[r²SCAN] Sr-Tl compound SrTl (space group #221), -1.2% equibiaxial strain in (001): cell volume per atom = 33.2 A^3/atom; vs expt.: unstrained SrTl (Pm-3m): volume 32.58 Å³/atom (diffraction)
[GFN1-xTB (tight binding)] ordered Sn0.125Si0.875C (space group #156), [0001], [1-100] shear strain component = +1.5%: calculated lowest direct band-gap energy E_dir = 2.696 eV
[LAK] InB4As5 (space group #160) (remark: doubtful): mean density of states in a window of roughly ±0.2 eV centred on EF = 0.193 states/eV per atom
[rSCAN] PbGeSi14 (space group P-42m) (remark: doubtful: it includes the strain energy of another functional's geometry): E_form = 0.09 eV/atom
[PBE] La2FeAlO6 (space group P4/mmm), at 5 GPa: cell volume per atom = 11.0 A^3/atom
[PBE] ZrO2 (zirconium oxide) (space group #29), [010] axis strained uniaxially by +3%: cell volume per atom = 11.8 A^3/atom; vs expt.: unstrained ZrO2 (Pca21): volume 11.28 Å³/atom (diffraction)
[LDA] Zn2SSe (space group P3m1), +1.5% biaxial strain in the (0001) plane: E_strained − E_unstrained = 4.327 meV per atom, mean in-plane normal stress in the tension-positive convention = 2.235 GPa
[PET-MAD-S 1.6 (machine-learned potential)] Ag-Cu-Sn compound Ag5CuSn2 (space group #25), [100] axis strained uniaxially by +2.4%: E_strained − E_unstrained = 2.052 meV per atom, σ_uniaxial (tensile > 0) = 1.476 GPa